Q: What does PBEsol give for Li₂O (No. 136) (relaxed from P42/mnm) (remark: without LO-TO splitting)?
A: The highest zone-center phonon frequency is 702 cm⁻¹.
When Li2O (antifluorite, Fm-3m) is measured, the highest zone-centre phonon is 520 cm⁻¹ (powder, Raman spectroscopy).

Q: What does PET-OMAD-S (machine-learned potential) give for SrBi2O6 (P-31m) (remark: without LO-TO splitting)?
A: The highest zone-center phonon frequency is 552 cm⁻¹.

Q: What does PET-OMat-S (machine-learned potential) give for InCdRh₂ (No. 123) (remark: without LO-TO splitting)?
A: The highest zone-center phonon frequency is 181 cm⁻¹.

Task: estimate the PBEsol result for In₆As₅N (No. 157) (-1% equibiaxial strain in (101̄0)) (remark: without LO-TO splitting).
Answer: highest zone-center phonon frequency 489 cm⁻¹